Simulation summary

[DFT-HSE06] Ba₂SrO₃ in Fddd, substitutional N on the O site (NO) (site 1 of 2), 1 of 12 replaced (remark: doubtful: differences from other cells or methods may come from unequal k-meshes, smearings or other settings): maximum local spin moment = 0.847 μB
[DFT-r2SCAN] MgPt₆Ga in P4/mmm, substitutional Zn on the Pt site (ZnPt) (next to 4 Mg and 8 Pt), 1 of 24 replaced: D(E) averaged from about 0.4 eV below to about 0.4 eV above EF = 0.609 states/eV per atom
[LAK] CuInGe₂O₆ in R3, substitutional Pb on the Cu site (PbCu), 1 of 4 replaced: D(E) averaged from about 0.4 eV below to about 0.4 eV above EF = 0.063 states/eV per atom
[DFT-PBEsol] K₂SrCd₂O₄ in C2/m: frequency of the lowest Γ-point optical mode (negative values denote imaginary frequencies) = 72.97 cm-1
[WC] Lu₂SbPO₈ in P4̄2m: mean atomic volume = 11.3 A^3/atom
[r2SCAN+D3(BJ)] SnPtTa₄S₁₂ in P1̄: theoretical density = 6.645 g/cm³, mean nearest-neighbor separation = 2.450 Å, a = 6.206 Å, lattice parameter b = 6.522 Å, unit-cell edge length c = 9.405 Å, mean bond length at the Pt site for 4-fold coordination = 2.358 Å
[DFT-r2SCAN] Sc₄Ru₈Ga₂AlIn in I4/mmm: heat of formation = -0.46 eV/atom
[DFT-HSE06] Hf2Mn3Fe in R-3m, Mg substituting for Mn, 1 in 12: D(E) averaged from about 0.4 eV below to about 0.4 eV above EF = 0.438 states/eV per atom, electron spin polarization in an energy window around EF = -12.81 %, net magnetic moment of the simulation cell (spin only) = 34.87 μB, maximum local spin moment = 3.343 μB
[MS-B86bl] BaPt₂As in I4̄2d: D(E) averaged from about 0.2 eV below to about 0.2 eV above EF = 0.324 states/eV per atom
[r2SCAN+rVV10] Ge₂C(110) surface in I4₁/amd, 3.7-Å-thick slab: work function = 4.91 eV
[MS1] Rb₂ZrBr₃Cl₃ in Fmm2: heat of formation = -1.95 eV/atom
[r2SCAN+SOC] CuInSn₂(110) surface in P4/mmm, 6.8-Å-thick slab: D(E) averaged from about 0.2 eV below to about 0.2 eV above EF = 0.307 states/eV per atom
[DFT-r2SCAN] SrPd2Sb2 in P4/nmm, (100) surface, 13.9 Å film: mean nearest-neighbor separation = 2.770 Å, film thickness (nucleus to nucleus) = 12.16 Å, smallest interatomic separation = 2.592 Å
[r2SCAN+SOC] Ca3La3Pd4 in C2, neutral La vacancy (site 1 of 2), 30-atom cell: D(E) averaged from about 0.4 eV below to about 0.4 eV above EF = 0.625 states/eV per atom
[LAK] SrHF in P4/nmm, (100) surface, 14.3 Å film: electron affinity (EA) = 0.74 eV
[r2SCAN+D3(BJ)-ATM] Sc₃NbPd₁₂ in P4/mmm, neutral Sc on the Pd site (ScPd) (site 1 of 5), 32-atom supercell, referenced to the pure elements: formation energy = 1.10 eV
[HSE06+D3(BJ)] HfSn₂S₂Te₄ in Cm: calculated Eg = 0.00 eV
[rMS-RPBEl] CrAl₁₂, (001) slab, thickness ~8 Å, Ga replacing the outermost Al atoms: electron spin polarization in an energy window around EF = -5.55 %
[MACE-MPA-0 (machine-learned potential)] MgCd₂ZnTe₄ in Cm: heat of formation = -0.58 eV/atom
[DFT-PBEsol] SrYPt₂P₂(112̄0) surface in P3̄m1, 8.2-Å-thick slab: D(E) averaged from about 0.2 eV below to about 0.2 eV above EF = 0.649 states/eV per atom
[DFT-HSE06] BaAgTeF in P4/nmm, substitutional Cd on the Ag site (CdAg), doped with 25% cadmium: calculated occupied-unoccupied gap = 0.000 eV
[DFT-r2SCAN] Sr4O3 in P-43m: polycrystalline longitudinal elastic wave velocity vl = 4.207 km s⁻¹, transverse wave speed cT in a polycrystalline solid = 1.975 km s⁻¹, elastic-constant Debye temperature TD = 221.8 K
[DFT-HSE06] NbWSi₂C₄ in P3m1, substitutional N on the C site (NC) (next to 1 Si and 3 W), 1 of 16 replaced: ΔE_sub = -1.66 eV
[DFT-PBEsol] HfZr₃TiN₅ in I4mm, substitutional F on the N site (FN) (next to 4 Hf and 2 Zr), 1 of 25 replaced: D(E) averaged from about 0.4 eV below to about 0.4 eV above EF = 0.373 states/eV per atom
[DFT-r2SCAN] Pt₂ZnGa₂ in P3̄m1, substitutional Cu on the Zn site (CuZn), 1 of 6 replaced: ΔE_sub = 0.70 eV
[revTPSS] NbW₃Pt₂Al₆ in R3m: D(E) averaged from about 0.4 eV below to about 0.4 eV above EF = 0.361 states/eV per atom
[vdW-DF] Al₂Ge₂O₇ in P2₁/m, substitutional Si on the Ge site (SiGe) (site 1 of 2), 1 of 8 replaced (remark: doubtful: it includes the strain energy of another functional's geometry): ΔE_sub = -3.51 eV
[optB86b-vdW] Ti₃TaNb, (110) slab, with a thickness of about 10 Å, orientation given in the ordered crystal's own axes: work function = 3.81 eV
[DFT-HSE06] Rb₂Sb₂SSe₃ in P1: a = 6.851 Å, lattice parameter b = 7.002 Å, unit-cell edge length c = 7.154 Å
[PET-MAD-S 1.6 (machine-learned potential)] La₂NiGa₁₀ in I4/mmm, neutral Ga vacancy defect (VGa) (site 3 of 4), 26-atom supercell, referenced to the pure elements: formation energy = 0.74 eV
[HISS] Nb₆Cr₇(101̄1) surface in R3̄m, 12.5-Å-thick slab (remark: doubtful: it includes the strain energy of another functional's geometry): surface energy γ = 3.05 J/m^2
[DFT-HSE06] CdGa₂O₄ in P4̄2m, neutral O vacancy defect (VO), simulation box of 28 atoms: calculated largest spacing between adjacent energy levels near the Fermi level = 2.956 eV, calculated occupied-unoccupied gap = 2.956 eV [measured: undoped CdGa2O4 (Fd-3m): band gap = 3.5 eV (powder, diffuse reflectance)]